First-principles data

We ran PET-OMAD-S (machine-learned potential) on trigonal In3Al3N5P in P3m1 and found that its C44 is 17.84 GPa, its Poisson's ratio from the Hill-averaged bulk and shear moduli is 0.412, its Vickers hardness (empirical model) is 3.760 GPa, its longitudinal wave speed cL in a polycrystal is 5.663 km s⁻¹, its S-wave velocity of the polycrystalline material is 2.190 km s⁻¹ and its Debye temperature derived from elastic moduli is 306.5 K.
When monoclinic W3VS2Se6 in Pm is calculated with GGA-PBE (remark: doubtful: it includes the strain energy of another functional's geometry), the heat of formation is -0.59 eV per atom.
When monoclinic GaAlAs2 in Cm is calculated with GFN1-xTB (tight binding), the average volume per atom is 22.8 Å^3/atom.
We ran GGA-PBEsol on tetragonal La2ReO5 in P4/n and found that its CBM effective mass is 1.03 mₑ.
When rhombohedral MgZnO2 in R3m is calculated with GLLB-SC, the calculated minimum direct band gap is 3.857 eV. Experiment gives MgZnO2 (alloy, P63mc) a band gap of 4.5 eV (film).
When tetragonal Ga4AlP5 in I-4m2 is calculated with GGA-PBE (remark: doubtful), the CBM effective mass is 0.36 mₑ.
When Ag5AuIn2 in C222 (+0.8% uniaxial strain along [010]) is calculated with GGA-PBEsol, the maximum first-shell Ag–neighbour separation r_max is 2.957 Å and the average transverse strain is -0.328 %.
We ran TPSS on tetragonal Ga2AlAs3 in I-4m2 (+2% uniaxial strain along [110]) and found that its average volume per atom is 23.5 Å^3/atom.